First-principles data

* tetragonal Ta4RhAu3 (#139): PET-OMat-S (machine-learned potential) volume 17 Å³/atom
* triclinic Cd4Hg2S4TeSe (#1): LDA volume 26 Å³/atom
* Hf4Nb4InSn (Cmmm): r²SCAN volume 20 Å³/atom
* zinc-blende ZnS, (111)-plane biaxial strain: +1%: Stillinger-Weber (force field) volume 20 Å³/atom [measured: unstrained ZnS (F-43m): volume = 19.78 Å³/atom (diffraction)]
* tetragonal Hg2AuCu (#123): MS0 volume 17 Å³/atom
* La2CaNi2 (Cmmm): GGA-PBEsol volume 25 Å³/atom
* tetragonal ZrTi2Ru (#99): r²SCAN+SOC volume 17 Å³/atom
* monoclinic Hf4TeSe3 (#5): N12-SX volume 20 Å³/atom
* cubic ZnAu3 (#221): GGA-PBEsol volume 16 Å³/atom [measured: ZnAu3 (Cmce): volume = 16.26 Å³/atom (diffraction)]
* trigonal LaPtI (#164): r²SCAN+D3(BJ) volume 32 Å³/atom
* AgHI2 (I4/mcm): r²SCAN volume 26 Å³/atom
* tetragonal MgSO4 (#82): GGA-PBEsol volume 17 Å³/atom [measured: MgSO4 (Pnma): volume = 11.30 Å³/atom (4 K, diffraction)]
* orthorhombic BaCa (#65): r²SCAN+D3(BJ) volume 51 Å³/atom
* trigonal Hg4SSeTe2 (#156): OFR2 volume 31 Å³/atom
* tetragonal In2SbS (#123): PET-OMAD-S (machine-learned potential) volume 25 Å³/atom
* cubic Ba2HfFeO6 (#225): GGA-PBEsol (remark: doubtful) volume 13 Å³/atom
* rhombohedral WMoO6 (#160), 4 GPa: MACE-MPA-0 (machine-learned potential) volume 14 Å³/atom
* monoclinic Al3PAsSb (#8), 1 GPa: r²SCAN volume 24 Å³/atom
* monoclinic CdGa2Se2Te2 (#5): optB88-vdW volume 30 Å³/atom
* monoclinic In3GaAlP5 (#8): r²SCAN volume 23 Å³/atom
* NbPd4 (I4/m), -0.5% biaxial strain in the (001) plane: GGA-PBEsol volume 15 Å³/atom
* tetragonal Ta4AlGe (#97): rSCAN volume 17 Å³/atom
* TaCo2Al (Fm-3m): GGA-PBEsol volume 13 Å³/atom
* rhombohedral Rb3YI6 (#148): PET-MAD-S 1.6 (machine-learned potential) volume 51 Å³/atom